Calculated properties

famatinite (Cu3SbS4) | r2SCAN | lattice constant a 5.370 Å | lattice constant c 10.74 Å | density 4.724 g/cm³ | mean distance to the nearest neighbour 2.307 Å | shortest distance from S to its first shell of neighbours 2.287 Å | longest distance from S to its first shell of neighbours 2.439 Å [measured: a = 5.38 Å (298 K), density 4.687 g/cm³ (famatinite, 298 K, mineral, pycnometric)]
Li2PdO2 (space group Immm, #71) | PBE | lattice constant a 3.026 Å | lattice constant b 3.791 Å | lattice constant c 9.265 Å | density 4.758 g/cm³ | mean distance to the nearest neighbour 1.969 Å [measured: a = 2.975, b = 3.74, c = 9.354 Å (diffraction, on the paper's own axes), density 4.85 g/cm³ (Li2CuO2 type, single crystal, X-ray density, single-crystal X-ray diffraction)]
BiSi2NbO8 (space group I-4m2, #119), uniaxial strain ε = +2.25% along [001] | PBE | lattice constant a 6.829 Å | lattice constant c 6.145 Å | density 5.632 g/cm³ | mean distance to the nearest neighbour 1.751 Å | shortest distance from O to its first shell of neighbours 1.645 Å | longest distance from O to its first shell of neighbours 1.669 Å
KCrO2F (space group P2_1/m, #11) | PBE+U | lattice constant a 3.808 Å | lattice constant b 6.828 Å | lattice constant c 7.666 Å | β of the conventional cell 103.8 °
Ba2FeTaO6 (space group P4/mmm), spins alternating (001) planes | PBE | lattice constant a 4.035 Å | lattice constant c 8.541 Å | density 7.254 g/cm³ | mean distance to the nearest neighbour 2.164 Å
Hf2TiTaSi4 (space group Pmmm, #47), at p = 12 GPa | PBE | lattice constant a 3.671 Å | lattice constant b 4.420 Å | lattice constant c 7.482 Å | density 9.549 g/cm³ | mean distance to the nearest neighbour 2.594 Å
InTaN2O (space group C2/m), at 12 GPa | PBEsol | lattice constant a 7.604 Å | lattice constant b 7.716 Å | lattice constant c 5.310 Å | density 9.822 g/cm³ | mean distance to the nearest neighbour 2.029 Å
InFe3O6 (space group R3, #146), (0001) in-plane biaxial strain of +1.5% | PBEsol | lattice constant a 5.211 Å | lattice constant c 13.62 Å | density 5.884 g/cm³ | mean distance to the nearest neighbour 1.962 Å | shortest distance from Fe to its first shell of neighbours 1.939 Å | longest distance from Fe to its first shell of neighbours 2.148 Å
Hf3Zr2N5 (space group C2/m), -0.8% uniaxial strain along [001] | PBE | lattice constant a 10.14 Å | lattice constant b 4.565 Å | lattice constant c 7.145 Å | density 11.09 g/cm³ | mean distance to the nearest neighbour 2.252 Å | shortest distance from Hf to its first shell of neighbours 2.235 Å
magnesium metatitanate (MgTiO3) (space group R-3c, #167), at p = 12 GPa | PBEsol | lattice constant a 5.105 Å | lattice constant c 12.82 Å | density 4.139 g/cm³ | mean distance to the nearest neighbour 1.924 Å | shortest distance from Mg to its first shell of neighbours 1.945 Å | longest distance from Mg to its first shell of neighbours 1.945 Å [measured: MgTiO3 (R-3) at ambient pressure: density 4 g/cm³]
thiogallate-type cadmium aluminum selenide, (001) in-plane biaxial strain of +1.6% | PBEsol | lattice constant a 5.835 Å | lattice constant c 10.53 Å | density 4.467 g/cm³ | mean distance to the nearest neighbour 2.442 Å | shortest distance from Se to its first shell of neighbours 2.407 Å | longest distance from Se to its first shell of neighbours 2.652 Å [measured: unstrained CdAl2Se4 (tetragonal, chalcopyrite type, I-4): a = 5.75 Å, density 4.54 g/cm³ (calculated from X-ray cell)]
Y2ScInN4 (space group I4/mmm) | PBE | lattice constant a 4.768 Å | lattice constant c 9.589 Å | density 5.997 g/cm³ | mean distance to the nearest neighbour 2.331 Å | shortest distance from In to its first shell of neighbours 2.384 Å | longest distance from In to its first shell of neighbours 2.555 Å
Fe2CoAu (space group P4/mmm, #123) | PBE | lattice constant a 3.082 Å | density 11.44 g/cm³ | shortest distance from Au to its first shell of neighbours 2.711 Å | longest distance from Au to its first shell of neighbours 3.082 Å
SrCaCu2O4 (space group P4/mmm, #123), (001) in-plane biaxial strain of -0.5% | PBEsol | lattice constant a 3.835 Å | lattice constant c 6.584 Å | density 5.468 g/cm³ | mean distance to the nearest neighbour 2.070 Å | shortest distance from Ca to its first shell of neighbours 2.470 Å | longest distance from Ca to its first shell of neighbours 2.470 Å
gamma-Ge3N4 (space group Fd-3m), -1% biaxial strain in the (111) plane | LDA | lattice constant a 8.139 Å | density 6.750 g/cm³ | mean distance to the nearest neighbour 1.902 Å | shortest distance from Ge to its first shell of neighbours 1.871 Å | longest distance from Ge to its first shell of neighbours 1.972 Å | strain normal to the (111) plane 0.374 % [measured: unstrained Ge3N4 (γ, spinel, Fd-3m): a = 8.213 Å, density 6.57 g/cm³]
NbW3Se8 (space group Pmm2), -2% biaxial strain in the (010) plane | PBE+D3(BJ) | lattice constant a 3.251 Å | lattice constant b 12.76 Å | lattice constant c 5.632 Å | density 9.075 g/cm³ | mean distance to the nearest neighbour 2.532 Å | shortest distance from Se to its first shell of neighbours 2.525 Å